compound & space group & method & volume [Å³ per atom] & measured \\
\hline
ThAuCsTe$_{3}$ & Cmcm, No. 63 & r2SCAN+rVV10 & 36 & - \\
Nb$_{2}$HfScC$_{4}$ & R3m, No. 160 & r²SCAN & 12 & - \\
C11H12ClNO4 & P-1 & r2SCAN+rVV10 & 9 & - \\
ZnCoFe$_{2}$C & C2/m, No. 12 & r²SCAN & 11 & - \\
Cu$_{3}$Rh$_{4}$Ge & I4/mmm, No. 139 & r²SCAN & 13 & - \\
C$_{28}$H$_{8}$F$_{10}$S$_{4}$ & P-1, No. 2 & r2SCAN+rVV10 & 11 & volume = 11.87 Å³/atom (153 K, diffraction) \\
AgIrB & Fdd2, No. 43 & r²SCAN & 13 & - \\
Al$_{3}$Ni$_{4}$V & P4/mmm, No. 123 & r²SCAN & 12 & - \\
Pd$_{2}$Mg$_{5}$Ca & Immm, No. 71 & r²SCAN & 22 & - \\
Al$_{2}$PdTa$_{3}$C & Fd-3m, No. 227 & r²SCAN & 14 & - \\
SnAg$_{2}$SrSe$_{2}$S$_{2}$ & C2, No. 5 & r2SCAN+rVV10 & 25 & - \\
Eu(CO3)F & C2 & r²SCAN & 12 & - \\
IrGaAcO$_{6}$ & P312, No. 149 & r²SCAN & 14 & - \\
Sn$_{3}$Pd$_{4}$Sr$_{2}$Ge & P-4m2, No. 115 & r²SCAN & 23 & - \\
EuCo2P2 & #139 & r²SCAN & 15 & - \\
ordered ZnGa$_{0.5}$Al$_{4.5}$ & P4/mmm, No. 123 & r²SCAN & 16 & - \\